DFT results

Crystal  Symmetry  Case  Functional  Result  observed
Ti3P-type Ta₃Si  -  uniaxially strained by +1.6% along [001]  r²SCAN  cell parameter a 10.12 angstrom; c 5.275 angstrom; crystallographic density D_x 14.03 g/cm3; avg. NN distance r_NN 2.580 angstrom; shortest bond length from Ta to its first coordination sphere 2.573 angstrom; maximum first-shell Ta–neighbour separation r_max 3.253 angstrom  unstrained Ta3Si (PTi3 type, P42/n): a = 10.193, c = 5.175 Å, density = 14.11 g/cm³
InAlO₃ (indium aluminum oxide)  R3c  -  PBEsol  cell parameter a 5.147 angstrom; c 13.34 angstrom; crystallographic density D_x 6.178 g/cm3; avg. NN distance r_NN 1.934 angstrom  -
Au-Cu compound AuCu₆  R3̄m  -  PBEsol  cell parameter a 2.631 angstrom; c 43.36 angstrom; crystallographic density D_x 11.08 g/cm3; avg. NN distance r_NN 2.513 angstrom; shortest bond length from Au to its first coordination sphere 2.631 angstrom; maximum first-shell Au–neighbour separation r_max 2.733 angstrom  -
NbRu₂IrO₈ (niobium ruthenium iridium oxide)  Imm2  5 GPa  r²SCAN  cell parameter a 6.411 angstrom; length of lattice vector b 6.527 angstrom; c 6.128 angstrom; crystallographic density D_x 7.969 g/cm3; avg. NN distance r_NN 1.957 angstrom; shortest bond length from Ir to its first coordination sphere 1.965 angstrom  -
NiI₂ (nickel iodide)  C2/m  uniaxially strained by -1.6% along [100]  rVV10  cell parameter a 6.780 angstrom; length of lattice vector b 4.007 angstrom; c 6.501 angstrom; crystallographic density D_x 5.877 g/cm3; avg. NN distance r_NN 2.741 angstrom; shortest bond length from I to its first coordination sphere 2.741 angstrom  NiI2 (C2/m): a = 6.765, b = 3.919 Å (quoted from Kuindersma, on the paper's own axes); unstrained NiI2 (R-3m): density = 5.8 g/cm³
TaTe₂ (tantalum telluride)  R3̄m  -  PBE+D3(BJ)  cell parameter a 3.615 angstrom; c 20.56 angstrom; crystallographic density D_x 9.336 g/cm3; avg. NN distance r_NN 2.789 angstrom; shortest bond length from Te to its first coordination sphere 2.789 angstrom; maximum first-shell Te–neighbour separation r_max 2.789 angstrom  density = 9.4 g/cm³ (rhombohedral)
Ti₂PbSiO₈  P3m1  1 GPa  PBEsol  cell parameter a 5.862 angstrom; c 9.655 angstrom; crystallographic density D_x 2.652 g/cm3; avg. NN distance r_NN 1.734 angstrom; shortest bond length from Si to its first coordination sphere 1.609 angstrom; maximum first-shell Si–neighbour separation r_max 1.626 angstrom  -
KCd₄P₃ (potassium cadmium phosphide)  R3̄m  (0001)-plane biaxial strain: +3%  PBEsol  cell parameter a 4.458 angstrom; c 34.22 angstrom; crystallographic density D_x 4.919 g/cm3; avg. NN distance r_NN 2.692 angstrom; shortest bond length from Cd to its first coordination sphere 2.543 angstrom; maximum first-shell Cd–neighbour separation r_max 2.768 angstrom  unstrained KCd4P3 (R-3m): a = 4.353, c = 35.381 Å (200 K, diffraction)
InN (indium nitride)  -  3 GPa  PBE  cell parameter a 3.554 angstrom; c 5.741 angstrom; crystallographic density D_x 6.815 g/cm3; avg. NN distance r_NN 2.166 angstrom; shortest interatomic distance involving In 2.166 angstrom  InN (P63mc) at ambient pressure: a = 3.533, c = 5.692 Å; InN (wurtzite, P63mc) at ambient pressure: density = 6.78 g/cm³
Li₂MnTa₃O₈ (lithium manganese tantalum oxide)  R3m  uniaxially strained by +1% along [0001]  PBEsol  cell parameter a 5.930 angstrom; c 15.67 angstrom; crystallographic density D_x 7.719 g/cm3; avg. NN distance r_NN 2.001 angstrom; shortest bond length from Ta to its first coordination sphere 2.025 angstrom; maximum first-shell Ta–neighbour separation r_max 2.133 angstrom  -
ordered In₀.₅Ga₀.₅Sb  P3m1  -  PBE  cell parameter a 4.533 angstrom; c 7.477 angstrom; crystallographic density D_x 5.341 g/cm3; avg. NN distance r_NN 2.745 angstrom  -
Cd₄CBr₄  I4/mmm  -  PBE  cell parameter a 4.979 angstrom; c 16.33 angstrom; crystallographic density D_x 6.410 g/cm3; avg. NN distance r_NN 2.692 angstrom  -
InScO₃ (indium scandium oxide)  P6₃/mmc  (0001)-plane biaxial strain: +1.5%  PBEsol  cell parameter a 3.474 angstrom; c 12.36 angstrom; crystallographic density D_x 5.341 g/cm3; avg. NN distance r_NN 2.088 angstrom; shortest bond length from Sc to its first coordination sphere 2.006 angstrom; maximum first-shell Sc–neighbour separation r_max 2.096 angstrom  -
Bh PtCo  P6̄m2  8 GPa  PBEsol  cell parameter a 2.656 angstrom; c 4.156 angstrom; crystallographic density D_x 16.61 g/cm3; avg. NN distance r_NN 2.583 angstrom; average distance from the Co site to its 12 nearest neighbors 2.619 angstrom  PtCo (P4/mmm) at ambient pressure: density = 15.5 g/cm³
SrPbTi₂O₆ (strontium lead titanium oxide)  P4/mmm  -  PBEsol  cell parameter a 5.530 angstrom; c 3.914 angstrom; crystallographic density D_x 6.750 g/cm3; avg. NN distance r_NN 2.116 angstrom  -
HfMoO₅ (hafnium molybdenum oxide)  Pm  2.5 GPa  PBE  cell parameter a 6.476 angstrom; length of lattice vector b 3.750 angstrom; c 7.621 angstrom; crystallographic density D_x 6.362 g/cm3; avg. NN distance r_NN 1.879 angstrom  -